Computed values

1. Zr₃Ga [Pm3̄n]: r2SCAN (remark: metallic, and in good metals electrons carry most of the heat) κe (Wiedemann–Franz, 300 K) 13 W/(m K), Pugh's ductility index (B/G) 1.94, longitudinal sound velocity 5.08 km s⁻¹, transverse speed of sound 2.81 km s⁻¹, Debye-averaged speed of sound 3.13 km s⁻¹, Debye temp. 339 K, minimum lattice contribution to the thermal conductivity 0.79 W/(m K)
2. Mn3Al2Ge [Cmmm]: r2SCAN (remark: metallic, and in good metals electrons carry most of the heat) electronic thermal conductivity at room temperature from the Wiedemann–Franz law (PBEsol) 17 W/(m K), Pugh's ductility index (B/G) 1.32, longitudinal sound velocity 5.98 km s⁻¹, transverse speed of sound 3.67 km s⁻¹, Debye-averaged speed of sound 4.05 km s⁻¹, Debye temp. 502 K, minimum lattice contribution to the thermal conductivity 1.3 W/(m K)
3. CaLaIrCu [Amm2]: r2SCAN (remark: metallic, and in good metals electrons carry most of the heat) κe (Wiedemann–Franz, 300 K) 28 W/(m K), Pugh's ductility index (B/G) 2.26, longitudinal sound velocity 3.65 km s⁻¹, transverse speed of sound 1.92 km s⁻¹, Debye-averaged speed of sound 2.15 km s⁻¹, Debye temp. 224 K, minimum lattice contribution to the thermal conductivity 0.51 W/(m K)
4. Mn9Co7 [Pm-3m]: r2SCAN (remark: metallic, and in good metals electrons carry most of the heat) electronic thermal conductivity at room temperature from the Wiedemann–Franz law (PBEsol) 46 W/(m K), Pugh's ductility index (B/G) 1.62, longitudinal sound velocity 6.27 km s⁻¹, transverse speed of sound 3.65 km s⁻¹, Debye-averaged speed of sound 4.05 km s⁻¹, Debye temp. 529 K, minimum lattice contribution to the thermal conductivity 1.5 W/(m K)
5. YSc₆S₈ [Fm3̄m]: r2SCAN (remark: metallic, and in good metals electrons carry most of the heat) κe (Wiedemann–Franz, 300 K) 22 W/(m K), Pugh's ductility index (B/G) 1.45, longitudinal sound velocity 6.96 km s⁻¹, transverse speed of sound 4.17 km s⁻¹, Debye-averaged speed of sound 4.61 km s⁻¹, Debye temp. 514 K, minimum lattice contribution to the thermal conductivity 1.2 W/(m K)
6. skutterudite NiSb₃: r2SCAN (remark: metallic, and in good metals electrons carry most of the heat) κe (Wiedemann–Franz, 300 K) 22 W/(m K), Pugh's ductility index (B/G) 2.06, longitudinal sound velocity 4.25 km s⁻¹, transverse speed of sound 2.30 km s⁻¹, Debye-averaged speed of sound 2.57 km s⁻¹, Debye temp. 265 K, minimum lattice contribution to the thermal conductivity 0.59 W/(m K)
7. Ti₃VC₂Sb₂ [P3m1]: r2SCAN (remark: metallic, and in good metals electrons carry most of the heat) κe (Wiedemann–Franz, 300 K) 32 W/(m K), Pugh's ductility index (B/G) 1.95, longitudinal sound velocity 6.24 km s⁻¹, transverse speed of sound 3.44 km s⁻¹, Debye-averaged speed of sound 3.84 km s⁻¹, Debye temp. 468 K, minimum lattice contribution to the thermal conductivity 1.2 W/(m K)
8. Mo3P [I-42m]: r2SCAN (remark: metallic, and in good metals electrons carry most of the heat) κe (Wiedemann–Franz, 300 K) 4.9 W/(m K), Pugh's ductility index (B/G) 2.52, longitudinal sound velocity 6.71 km s⁻¹, transverse speed of sound 3.42 km s⁻¹, Debye-averaged speed of sound 3.83 km s⁻¹, Debye temp. 468 K, minimum lattice contribution to the thermal conductivity 1.3 W/(m K)
9. GdRh₃C [Pm3̄m]: r2SCAN (remark: metallic, and in good metals electrons carry most of the heat) electronic thermal conductivity at room temperature from the Wiedemann–Franz law (PBEsol) 33 W/(m K), Pugh's ductility index (B/G) 2.79, longitudinal sound velocity 5.32 km s⁻¹, transverse speed of sound 2.62 km s⁻¹, Debye-averaged speed of sound 2.94 km s⁻¹, Debye temp. 359 K, minimum lattice contribution to the thermal conductivity 0.99 W/(m K)
10. YHfN2 [R-3m]: r2SCAN (remark: metallic, and in good metals electrons carry most of the heat) κe (Wiedemann–Franz, 300 K) 60 W/(m K), Pugh's ductility index (B/G) 1.36, longitudinal sound velocity 6.82 km s⁻¹, transverse speed of sound 4.15 km s⁻¹, Debye-averaged speed of sound 4.59 km s⁻¹, Debye temp. 583 K, minimum lattice contribution to the thermal conductivity 1.5 W/(m K)
11. SrCaPt2Ga4 [Amm2]: r2SCAN (remark: metallic, and in good metals electrons carry most of the heat) κe (Wiedemann–Franz, 300 K) 27 W/(m K), Pugh's ductility index (B/G) 2.03, longitudinal sound velocity 3.62 km s⁻¹, transverse speed of sound 1.97 km s⁻¹, Debye-averaged speed of sound 2.20 km s⁻¹, Debye temp. 239 K, minimum lattice contribution to the thermal conductivity 0.56 W/(m K)
12. γ-titanium monoaluminide [P4/mmm]: r2SCAN (remark: metallic, and in good metals electrons carry most of the heat) κe (Wiedemann–Franz, 300 K) 44 W/(m K), Pugh's ductility index (B/G) 1.50, longitudinal sound velocity 7.49 km s⁻¹, transverse speed of sound 4.45 km s⁻¹, Debye-averaged speed of sound 4.92 km s⁻¹, Debye temp. 580 K, minimum lattice contribution to the thermal conductivity 1.4 W/(m K)
13. NbVW₂ [F4̄3m]: r2SCAN (remark: metallic, and in good metals electrons carry most of the heat) κe (Wiedemann–Franz, 300 K) 92 W/(m K), Pugh's ductility index (B/G) 3.62, longitudinal sound velocity 5.01 km s⁻¹, transverse speed of sound 2.25 km s⁻¹, Debye-averaged speed of sound 2.54 km s⁻¹, Debye temp. 302 K, minimum lattice contribution to the thermal conductivity 0.84 W/(m K)
14. Sc₃IrZn₃Ge₂ [P6̄2m]: r2SCAN (remark: metallic, and in good metals electrons carry most of the heat) κe (Wiedemann–Franz, 300 K) 14 W/(m K), Pugh's ductility index (B/G) 1.92, longitudinal sound velocity 5.05 km s⁻¹, transverse speed of sound 2.80 km s⁻¹, Debye-averaged speed of sound 3.12 km s⁻¹, Debye temp. 360 K, minimum lattice contribution to the thermal conductivity 0.89 W/(m K)
15. Rh₂CuB [Cmcm]: r2SCAN (remark: metallic, and in good metals electrons carry most of the heat) κe (Wiedemann–Franz, 300 K) 55 W/(m K), Pugh's ductility index (B/G) 2.78, longitudinal sound velocity 5.79 km s⁻¹, transverse speed of sound 2.86 km s⁻¹, Debye-averaged speed of sound 3.21 km s⁻¹, Debye temp. 422 K, minimum lattice contribution to the thermal conductivity 1.3 W/(m K)
16. Mo₂RhIr [Pmm2]: r2SCAN (remark: metallic, and in good metals electrons carry most of the heat) electronic thermal conductivity at room temperature from the Wiedemann–Franz law (PBEsol) 68 W/(m K), Pugh's ductility index (B/G) 1.92, longitudinal sound velocity 6.15 km s⁻¹, transverse speed of sound 3.41 km s⁻¹, Debye-averaged speed of sound 3.80 km s⁻¹, Debye temp. 463 K, minimum lattice contribution to the thermal conductivity 1.2 W/(m K)
17. MoMn₂B₄ [Immm]: r2SCAN (remark: metallic, and in good metals electrons carry most of the heat) electronic thermal conductivity at room temperature from the Wiedemann–Franz law (PBEsol) 56 W/(m K), Pugh's ductility index (B/G) 1.27, longitudinal sound velocity 8.78 km s⁻¹, transverse speed of sound 5.45 km s⁻¹, Debye-averaged speed of sound 6.01 km s⁻¹, Debye temp. 875 K, minimum lattice contribution to the thermal conductivity 2.6 W/(m K)
18. Ti2MnRh [P4/mmm]: r2SCAN (remark: metallic, and in good metals electrons carry most of the heat) κe (Wiedemann–Franz, 300 K) 65 W/(m K), Pugh's ductility index (B/G) 2.07, longitudinal sound velocity 6.66 km s⁻¹, transverse speed of sound 3.61 km s⁻¹, Debye-averaged speed of sound 4.03 km s⁻¹, Debye temp. 500 K, minimum lattice contribution to the thermal conductivity 1.3 W/(m K)
19. LaYPS [R3m]: r2SCAN (remark: metallic, and in good metals electrons carry most of the heat) κe (Wiedemann–Franz, 300 K) 44 W/(m K), Pugh's ductility index (B/G) 1.63, longitudinal sound velocity 5.59 km s⁻¹, transverse speed of sound 3.25 km s⁻¹, Debye-averaged speed of sound 3.61 km s⁻¹, Debye temp. 371 K, minimum lattice contribution to the thermal conductivity 0.80 W/(m K)
20. LaPd2Al3 [P6/mmm]: r2SCAN (remark: metallic, and in good metals electrons carry most of the heat) κe (Wiedemann–Franz, 300 K) 47 W/(m K), Pugh's ductility index (B/G) 1.99, longitudinal sound velocity 5.41 km s⁻¹, transverse speed of sound 2.97 km s⁻¹, Debye-averaged speed of sound 3.31 km s⁻¹, Debye temp. 372 K, minimum lattice contribution to the thermal conductivity 0.90 W/(m K)
21. BaZn₂AlSn [I4mm]: r2SCAN (remark: metallic, and in good metals electrons carry most of the heat) κe (Wiedemann–Franz, 300 K) 27 W/(m K), Pugh's ductility index (B/G) 1.88, longitudinal sound velocity 3.90 km s⁻¹, transverse speed of sound 2.17 km s⁻¹, Debye-averaged speed of sound 2.42 km s⁻¹, Debye temp. 249 K, minimum lattice contribution to the thermal conductivity 0.55 W/(m K)
22. SrPtSi [P213]: r2SCAN (remark: metallic, and in good metals electrons carry most of the heat) κe (Wiedemann–Franz, 300 K) 32 W/(m K), Pugh's ductility index (B/G) 2.92, longitudinal sound velocity 4.13 km s⁻¹, transverse speed of sound 2.00 km s⁻¹, Debye-averaged speed of sound 2.25 km s⁻¹, Debye temp. 235 K, minimum lattice contribution to the thermal conductivity 0.56 W/(m K)
23. SrNi₂P₄ [Fddd]: r2SCAN (remark: metallic, and in good metals electrons carry most of the heat) κe (Wiedemann–Franz, 300 K) 17 W/(m K), Pugh's ductility index (B/G) 1.97, longitudinal sound velocity 6.29 km s⁻¹, transverse speed of sound 3.46 km s⁻¹, Debye-averaged speed of sound 3.85 km s⁻¹, Debye temp. 449 K, minimum lattice contribution to the thermal conductivity 1.1 W/(m K)
24. TiV₂Ir [P4₂/mmc]: r2SCAN (remark: metallic, and in good metals electrons carry most of the heat) κe (Wiedemann–Franz, 300 K) 25 W/(m K), Pugh's ductility index (B/G) 2.17, longitudinal sound velocity 5.98 km s⁻¹, transverse speed of sound 3.19 km s⁻¹, Debye-averaged speed of sound 3.57 km s⁻¹, Debye temp. 439 K, minimum lattice contribution to the thermal conductivity 1.2 W/(m K)
25. ErGa₃ [Pm3̄m]: r2SCAN (remark: metallic, and in good metals electrons carry most of the heat) κe (Wiedemann–Franz, 300 K) 51 W/(m K), Pugh's ductility index (B/G) 1.87, longitudinal sound velocity 3.95 km s⁻¹, transverse speed of sound 2.20 km s⁻¹, Debye-averaged speed of sound 2.45 km s⁻¹, Debye temp. 276 K, minimum lattice contribution to the thermal conductivity 0.66 W/(m K)
26. BaMg₂Zn₂ [C2/m]: r2SCAN (remark: metallic, and in good metals electrons carry most of the heat) electronic thermal conductivity at room temperature from the Wiedemann–Franz law (PBEsol) 20 W/(m K), Pugh's ductility index (B/G) 1.93, longitudinal sound velocity 3.52 km s⁻¹, transverse speed of sound 1.95 km s⁻¹, Debye-averaged speed of sound 2.17 km s⁻¹, Debye temp. 215 K, minimum lattice contribution to the thermal conductivity 0.46 W/(m K)
27. HfTaAu [P4/nmm]: r2SCAN (remark: metallic, and in good metals electrons carry most of the heat) κe (Wiedemann–Franz, 300 K) 21 W/(m K), Pugh's ductility index (B/G) 2.47, longitudinal sound velocity 3.96 km s⁻¹, transverse speed of sound 2.03 km s⁻¹, Debye-averaged speed of sound 2.27 km s⁻¹, Debye temp. 254 K, minimum lattice contribution to the thermal conductivity 0.63 W/(m K)
28. RuZn₆ [Fm3̄m]: r2SCAN (remark: metallic, and in good metals electrons carry most of the heat) κe (Wiedemann–Franz, 300 K) 15 W/(m K), Pugh's ductility index (B/G) 2.19, longitudinal sound velocity 4.96 km s⁻¹, transverse speed of sound 2.64 km s⁻¹, Debye-averaged speed of sound 2.95 km s⁻¹, Debye temp. 357 K, minimum lattice contribution to the thermal conductivity 0.94 W/(m K)
29. Ti₂SiN [P6₃/mmc]: r2SCAN (remark: metallic, and in good metals electrons carry most of the heat) κe (Wiedemann–Franz, 300 K) 57 W/(m K), Pugh's ductility index (B/G) 1.58, longitudinal sound velocity 8.73 km s⁻¹, transverse speed of sound 5.11 km s⁻¹, Debye-averaged speed of sound 5.66 km s⁻¹, Debye temp. 732 K, minimum lattice contribution to the thermal conductivity 2.0 W/(m K)
30. rock-salt SnAs [Fm-3m]: r2SCAN (remark: metallic, and in good metals electrons carry most of the heat) κe (Wiedemann–Franz, 300 K) 78 W/(m K), Pugh's ductility index (B/G) 1.69, longitudinal sound velocity 4.37 km s⁻¹, transverse speed of sound 2.51 km s⁻¹, Debye-averaged speed of sound 2.79 km s⁻¹, Debye temp. 289 K, minimum lattice contribution to the thermal conductivity 0.63 W/(m K); vs experimental value: Debye temperature 235 K (calorimetric)
31. ThNiSi [I4₁md]: r2SCAN (remark: metallic, and in good metals electrons carry most of the heat) κe (Wiedemann–Franz, 300 K) 9.3 W/(m K), Pugh's ductility index (B/G) 3.09, longitudinal sound velocity 4.50 km s⁻¹, transverse speed of sound 2.14 km s⁻¹, Debye-averaged speed of sound 2.41 km s⁻¹, Debye temp. 267 K, minimum lattice contribution to the thermal conductivity 0.68 W/(m K)
32. Hf2TlC [P63/mmc]: r2SCAN (remark: metallic, and in good metals electrons carry most of the heat) κe (Wiedemann–Franz, 300 K) 62 W/(m K), Pugh's ductility index (B/G) 1.48, longitudinal sound velocity 4.42 km s⁻¹, transverse speed of sound 2.63 km s⁻¹, Debye-averaged speed of sound 2.92 km s⁻¹, Debye temp. 333 K, minimum lattice contribution to the thermal conductivity 0.79 W/(m K)